formula	symmetry	case	method	remark	result	lab value
monoclinic WO3	P21/c	Cl on O's site, site 4e at 0.22 0.04 0.51, in the growth that favours it most	r²SCAN with HSE06 band edges	further charges may be stable	ΔH$_{f}$ (E$_{F}$ = E$_{VBM}$ + E$_{g}$/2) -0.20 eV	-
NaBa$_{2}$Cu$_{3}$S$_{5}$	C2/m	using the r²SCAN-relaxed structure	G0W0@r²SCAN, plus r²SCAN's shift by spin-orbit coupling	-	theoretical band-gap energy 2.02 eV	-
Y$_{3}$Rh$_{9}$Sn$_{3}$Si$_{2}$	P-62m	electron transport	HSE06 + spin-orbit coupling	-	Seebeck coefficient at 300 K and a carrier concentration of 1e+18 cm⁻³ -4 μV/K; Seebeck coefficient at 300 K and a carrier concentration of 1e+19 cm⁻³ -4 μV/K; Seebeck coefficient at 300 K and a carrier concentration of 1e+20 cm⁻³ -5 μV/K	-
Ba5Ge2Bi	I4/mcm	-	DFT-r2SCAN	-	shortest Ge–Ge distance 2.74 Å; first-neighbor distance r(Ba–Ge) 3.42 Å; first-neighbor distance r(Ba–Bi) 3.75 Å	-
Ni5Ir3	P4/mmm	-	r²SCAN + spin-orbit coupling	-	magneto-crystalline anisotropy energy density K$_{MCA}$ -0.16 MJ/m³; magnetocrystalline anisotropy energy -0.020 meV per magnetic atom	-
tetragonal YOF	-	vanadium-on-yttrium substitution, growth conditions giving the lowest defect formation energy	r²SCAN with HSE06 band edges	-	E$_{f}$(q = -4, E$_{F}$ = E$_{VBM}$) 24.10 eV	-
AgScSe2	P212121	-	DFT-r2SCAN	-	r.m.s. amplitude of vibration of silver parallel to the a axis at 298 K 0.245 Å; RMS atomic displacement (Ag, b axis, 298 K) 0.128 Å; rms thermal displacement of Ag atoms parallel to c at 298 K 0.155 Å; r.m.s. amplitude of vibration of scandium parallel to the a axis at 298 K 0.098 Å; RMS atomic displacement (Sc, b axis, 298 K) 0.110 Å; rms thermal displacement of Sc atoms parallel to c at 298 K 0.104 Å	-
CoNiRhIr	R3m	-	r²SCAN + spin-orbit coupling	-	Rh orbital magnetic moment (spin quantization axis along c) 0.021 μ_B; Ir orbital magnetic moment (spin quantization axis along c) 0.018 μ_B; Co orbital moment for magnetization along the a axis 0.077 μ_B	-
half-Heusler MnNiSb	-	-	revTPSS	-	a 5.824 Å	a = 5.93 Å (half-Heusler)
SrAgAuIn	R3m	-	DFT-r2SCAN	-	electric field gradient V$_{zz}$ at Au 25.1 ×10²¹ V/m²; gold electric field gradient (EFG) asymmetry parameter 0.00; absolute value of the nuclear quadrupole coupling constant of gold 332 MHz; position of the highest-frequency peak in the gold NQR spectrum 166 MHz	-
NaCl-type SmS	-	4f electrons not frozen in the core	r²SCAN+U	-	magnetization M 3.00 Bohr magnetons per atom	-
2H-WTe$_{2}$	P6$_{3}$/mmc	missing tungsten atom	DFT-HSE06	-	trap level E$_{t}$ − E$_{v}$ (-/2-) 1.08 eV; trap depth E$_{c}$ − E$_{t}$ (-/2-) 0.16 eV	-
BiGeTeO6	P-31c	-	DFT-r2SCAN	-	E above hull 152 meV/atom; cohesive energy per atom 4.10 eV per atom; formation energy with SOC -1.207 eV per atom	-
apatite Ca$_{5}$(PO$_{4}$)$_{3}$F	-	300 K	DFT-r2SCAN	-	lattice thermal conductivity along the c axis within a single 100 nm grain 1.6 W/(m·K)	-
La3GaN	Cmcm	-	r²SCAN+rVV10	-	E above hull 52 meV/atom; cohesive energy per atom 5.03 eV per atom; DOS(E$_{F}$) 0.61 per eV per atom; band value of the electronic specific heat coefficient 7.15 mJ/(mol K²); calculated density 6.52 g/cm3	-
SrLaMgTaO$_{6}$	Pc	lithium-on-magnesium substitution, growth conditions giving the lowest defect formation energy	r²SCAN with HSE06 band edges	further charges may be stable	ΔH$_{f}$ (E$_{F}$ = E$_{VBM}$ + E$_{g}$/2) -0.33 eV	-
LaAuSbS	R-3m	Au-197 Mossbauer data	r²SCAN+rVV10	-	Au quadrupole splitting 2.09 mm/s; electric field gradient V$_{zz}$ at Au 19.7 ×10²¹ V/m²; gold electric field gradient (EFG) asymmetry parameter 0.00	-
PbTe	P63/mmc	-	r²SCAN+rVV10 shifted to the HSE06 gap	-	α at 589 nm (direct transitions only) 34 per μm	-
Sr$_{5}$Si$_{2}$Sb	I4/mcm	-	DFT-r2SCAN	-	shortest Si–Si distance 2.55 Å; first-neighbor distance r(Sr–Si) 3.23 Å; first-neighbor distance r(Sr–Sb) 3.51 Å	-
V3AuN	Cmmm	197Au Mössbauer spectrum	DFT-r2SCAN	-	Au quadrupole splitting 0.85 mm/s; electric field gradient V$_{zz}$ at Au 7.13 ×10²¹ V/m²; gold electric field gradient (EFG) asymmetry parameter 0.90	-
Eu(OH)I	C2/m	-	r²SCAN+U	-	Curie point temperature 2.7 K; magnetic transition temperature (MFA) 3.9 K; paramagnetic Curie temperature θ$_{p}$ 3.9 K; total magnon bandwidth W$_{mag}$ 0.52 meV; quadratic spin-wave dispersion coefficient 0.99 meV Å²; exchange stiffness 0.03 pJ/m	-
CaGaF6	Fm-3m	-	DFT-HSE06	-	theoretical band-gap energy 0.59 eV	-
Ca$_{6}$AuBi$_{5}$	Cmmm	-	r²SCAN+rVV10	-	electric field gradient V$_{zz}$ at Au 3.92 ×10²¹ V/m²; gold electric field gradient (EFG) asymmetry parameter 0.84; absolute value of the nuclear quadrupole coupling constant of gold 51.8 MHz; position of the highest-frequency peak in the gold NQR spectrum 28.8 MHz	-
NaHF$_{2}$	Pnnm	300 K	DFT-r2SCAN	-	κ$_{L}$ along b 4.6 W/(m·K)	-
Sc8RhZn2	C2/m	-	DFT-r2SCAN	-	Curie point temperature 57 K	-
Ba2NiOsO6	Fm-3m	-	DFT-HSE06	-	theoretical band-gap energy 0.82 eV	-
PbI$_{2}$/BiBrTe vdW heterojunction	-	-	HSE06 with a spin-orbit shift	-	theoretical band gap E$_{g}$ of BiBrTe 1.226 eV; theoretical band gap E$_{g}$ of PbI$_{2}$ 2.450 eV	-
amorphous Fe66B22Co7Zr5	-	-	DFT-r2SCAN	a learned potential made the glass; the density missed its lab check	modulus of elasticity in tension 157.796 GPa; mean coordination by solid-angle shells 12.135; mean bond length by solid-angle shells 2.492 Å	-
Rb	Im-3m	-	revPBE	from a calculation that gave no moduli	elastic stiffness c11 2.7 GPa; elastic stiffness c12 2.3 GPa; elastic stiffness c13 2.3 GPa; elastic stiffness c33 2.7 GPa; elastic stiffness c44 1.8 GPa; elastic stiffness c66 1.8 GPa	C11 = 3.42 GPa (6 K), C12 = 2.44 GPa (bcc), C44 = 1.71 GPa (cubic, single crystal, 170 K)
CaMgSi$_{2}$O$_{6}$ diopside	-	calcium-on-magnesium antisite, growth conditions giving the lowest defect formation energy	r²SCAN with HSE06 band edges	-	E$_{f}$(q = 0, E$_{F}$ = E$_{VBM}$) 0.79 eV	-
K$_{2}$NaScBi$_{2}$	Ibam	-	r²SCAN+rVV10 shifted to the HSE06 gap	-	α at 589 nm (direct transitions only) 9.6 per μm	-
CrRh$_{2}$Zn	Fm-3m	-	r²SCAN + spin-orbit coupling	-	Cr orbital magnetic moment (spin quantization axis along c) -0.003 μ_B; Cr orbital moment for magnetization along the a axis -0.002 μ_B	-